Calculated properties

Crystal & Symmetry & Case & Method & Remark & Cell volume per atom [Å3/atom] & experimental value \\
\hline
AlGa$_{3}$InSb$_{5}$ & Cm, monoclinic & - & GGA-PBEsol & doubtful: it relaxed to a cell whose proportions differ from the given one's by over 8% & 29.9 & - \\
AlB2-type tantalum diboride & P6/mmm, hexagonal & - & PET-MAD-S 1.6 (machine-learned potential) & - & 9.1 & volume = 8.98 Å³/atom (diffraction) \\
CoAs$_{2}$O$_{6}$ & P$\bar{3}$1m, trigonal & - & GGA-PBEsol & - & 9.9 & - \\
cobalt & Pm$\bar{3}$n, cubic & - & GGA-PBEsol & - & 10.7 & Co (Fm-3m): volume = 11.17 Å³/atom (diffraction) \\
orthorhombic BTO & - & - & SevenNet-l3i5 (machine-learned potential) & - & 13.6 & volume = 12.87 Å³/atom (diffraction) \\
Cu$_{2}$Ba$_{2}$AsSbF$_{2}$ & P4mm, tetragonal & (001) in-plane biaxial strain of +1.2% & GGA-PBEsol & - & 21.2 & - \\
monosilane & C2/c, monoclinic & - & SCAN+rVV10 & - & 11.9 & - \\
SrMg6Al2 & P4/mmm & -0.75% biaxial strain in the (001) plane & PET-OMAD-S (machine-learned potential) & - & 23.8 & - \\